Simulation summary

LaThN (P-3m1, #164) by r²SCAN+rVV10 → density 8.73 g/cm3, E_coh per atom 6.11 eV per atom
magnesium selenide (P-43m, #215) by DFT-r2SCAN → incompressibility 24 GPa [observed: MgSe (Fm-3m): bulk modulus 62.8 GPa (powder, energy-dispersive X-ray diffraction under pressure)]
NaAl5P4Te2 (I-4m2, #119) by DFT-r2SCAN → magnetic moment 0.0 μB/atom
Sr5Ti5O13 (P-1) by r²SCAN+U → density 4.85 g/cm3, energy above the lowest-energy combination of other phases 62 meV/atom
NaSrP (P-62m), (0001) surface by DFT-r2SCAN → surface energy per unit area 0.9 J m-2
PbHgO3 (R-3c, #167) by DFT-r2SCAN → magnetic moment 0.0 μB/atom
Zn2In2Se5 (Pm) by r²SCAN+rVV10 → magnetic moment 0.0 μB/atom
Fe3CuAl2 (Amm2, #38) by DFT-PBEsol → formation energy -0.2 eV per atom
lead chromate (P21/c, #14), (110) face by DD-RSH-CAM, as a correction to r²SCAN+rVV10 → depth of the valence band maximum below the vacuum level from DD-RSH-CAM 8.40 eV, electron affinity χ calculated with DD-RSH-CAM 4.81 eV
La3Nb5Se13 (C2/m, #12), spin-restricted by r²SCAN+rVV10 → formation energy -1.5 eV per atom
ordered Ga0.8Al0.2As (I-4m2, #119) by DFT-HSE06 → theoretical electronic band gap 1.6 eV [observed: Ga0.8Al0.2As (alloy, F-43m): band gap 1.7 eV (film, host layers of quantum well solar cell)]
Nd(CO3)2 (C2/c), (11-1) surface by DFT-r2SCAN → electron work function 8.0 eV
Co3CuAl4 (Im-3m, #229), (211) face by DFT-r2SCAN → surface energy per unit area 2.3 J m-2
YCuGa4 (Cmcm) by DFT-r2SCAN → formation energy -0.4 eV per atom
Ba2RuNbO6 (I41/amd, #141), double counting: following, bands: pbesol, kelvin: 600 by PBEsol+DMFT at 600 K, paramagnetic → gap in the paramagnetic DMFT spectral function 0.0 eV, DMFT quasiparticle mass enhancement m*/mb 1.96, DMFT electronic specific heat coefficient per formula unit 16.4 mJ/(mol K²), DMFT long-time local moment along one axis in the paramagnetic state, maximum over sites 0.59 μ_B, maximum instantaneous local moment along a single axis (DMFT) 1.39 μ_B
Pd3Hg5Te (Ima2, #46) by r²SCAN+rVV10 → theoretical electronic band gap 0.0 eV